## NaBeAs [P63/mmc]
SevenNet-l3i5 (machine-learned potential) results
formation energy from the elements: -0.4 eV atom⁻¹

## YAlO₃ [R3̄]
GGA-PBEsol results
calculated lowest direct bandgap: 4.792 eV

## WAl [P-6m2]
LDA results
mean density of states in a window of roughly ±0.2 eV centred on EF: 0.621 states/eV per atom
Fermi velocity averaged over the Fermi surface: 6.219 10⁵ m/s

## MoReSn₂S₈ [Pmm2]
GGA-PBE results
mean density of states in a window of roughly ±0.4 eV centred on EF: 0.327 states/eV per atom

## YNbO₄ [P2/c], +2.4% (001) biaxial strain
optB86b-vdW results
calculated lowest direct bandgap: 3.732 eV
experiment: unstrained YNbO4 (monoclinic fergusonite, C2/c): band gap = 4.55 eV (powder, UV-vis diffuse reflectance)

## TaWGeSi₃ [Amm2]
r²SCAN results
mean density of states in a window of roughly ±0.2 eV centred on EF: 0.228 states/eV per atom

## Pb₂BiVO₆ [P4/mmm], at a pressure of 12 GPa
GGA-PBEsol results
remark: not the ground state
spin polarization near the Fermi level: 88.30 %
highest spin magnetic moment among all atomic sites: 0.821 μ_B

## CdSe [Fm-3m]
LDA results
remark: doubtful
mean density of states in a window of roughly ±0.2 eV centred on EF: 0.197 states/eV per atom

## PbGeSi₂O₈ [C2/m]
SevenNet-0 (machine-learned potential) results
incompressibility: 228 GPa

## wurtzite CuCl [P63mc], +1% uniaxial strain along [1-100]
GGA-PBE results
softest optical mode frequency at q = 0 (negative if unstable): 34.57 cm^-1

## Mn₂FeCo [Immm], +0.8% (001) biaxial strain
PET-OMat-S (machine-learned potential) results
volume: 11 Å^3/atom

## anti-Ruddlesden–Popper Ba₄As₂O
PET-OMat-S+D3(BJ) (machine-learned potential) results
Voigt–Reuss–Hill shear modulus: 23.78 GPa
Hill-averaged Young's modulus: 59.89 GPa
elastic tensor component C11: 88.28 GPa
elastic tensor component C12: 18.72 GPa
elastic tensor component C13: 21.50 GPa
elastic tensor component C33: 73.96 GPa

## AuCoSn₂ [P3m1], +1.5% (0001) biaxial strain
GGA-PBEsol results
volume: 19 Å^3/atom

## ordered PtGe₀.₅Si₀.₅ [Pmc2₁]
GGA-PBE results
volume: 16 Å^3/atom

## HfWO₄ [Cmmm], ε_biax = -1.5% in the (001) plane, all other strains zero
GGA-PBE results
calculated band gap: 0.0 eV

## Zn₂Hg₂Se₃Te [Pm]
MACE-MPA-0 (machine-learned potential) results
volume: 29 Å^3/atom

## Ta5HfC3Si3 [Cm], -1% biaxial strain in the (001) plane
GGA-PBEsol results
longest center-to-vertex distance in the Si coordination polyhedron: 3.102 angstrom
lattice strain Δd/d0 of the (001) planes: 0.928 %

## Ni4Pd [Immm]
PET-OMat-S (machine-learned potential) results
softest optical mode frequency at q = 0 (negative if unstable): 106.8 cm^-1

## ordered InTe₀.₅Se₀.₅ [R3m]
HSE06 results
calculated lowest direct bandgap: 0.474 eV

## ordered In₀.₅Ga₀.₅Te, 2D slab
PBE0@PBE results
remark: doubtful
E_vac − E_VBM: 6.1 eV

## BiAlN₂ [P4/mmm]
GGA-PBE results
volume: 14 Å^3/atom

## FeI2, sheet, -1% uniaxial strain along a shortest lattice vector
GGA-PBEsol results
magnetization M: 1.3 Bohr magnetons per atom

## ordered Cd₀.₇₅Zn₀.₂₅Br₂, 2D slab, fixed Cd₃ZnCl₈ cell
HSE06@PBE results
electron affinity: 2.8 eV

## NiFe [Pm-3m]
r²SCAN results
volume: 12 Å^3/atom
experiment: NiFe (P4/mmm): volume = 11.49 Å³/atom (diffraction)